Calculations on cubic gallium mononitride with vdW-DF3-opt2 yield a calculated least direct gap of 1.63 eV. Measurements on it find a band gap of 3.3 eV (zincblende, 0 K, direct). Calculations on Sm₄GaSbS₉ in Aea2, orthorhombic (structure relaxed at the r²SCAN level) with G₀W₀@r²SCAN (remark: 4f levels left out) yield a calculated band gap of 3.5 eV. Measurements on it find an optical gap of 2.23 eV (orthorhombic). With HSEsol, we obtain for C-type yttrium sesquioxide an isotropic shear modulus of 69.6 GPa, an isotropic Young's modulus of 182 GPa, an isotropic Poisson's ratio of 0.307, an elastic constant C11 of 234 GPa, an elastic constant C12 of 119 GPa and an elastic constant C13 of 119 GPa. As measured, it has a shear modulus of 67 GPa, a Young's modulus of 174 GPa (ceramic), a Poisson's ratio of 0.29 (ceramic, Raytran yttria), a C11 of 233 GPa (cubic, single crystal, 298 K) and a C12 of 112 GPa (cubic). With r2SCAN, we obtain for Ba3Ta2Se9 in P21/c a cohesive energy of 4.71 eV per atom. Calculations on orthorhombic copper metagermanate with PBE+D3 yield a volume of 12 Å³ per atom. In experiments on it, the volume is 11.95 Å³/atom (diffraction). Calculations on Co3Al2Si3O12 in Ia-3d with B3LYP yield a formation energy of -2.6 eV per atom. With vdW-DF3-opt2, Reuss's bound, as under hydrostatic pressure, we obtain for mullite-type PbAlO(BO₃) a bulk modulus of 76 GPa. Calculations on BaEu₂ZnO₅ in Pnma, orthorhombic with r²SCAN+D4 yield a volume of 14 Å³ per atom. As measured, it has a volume of 14.48 Å³/atom (diffraction).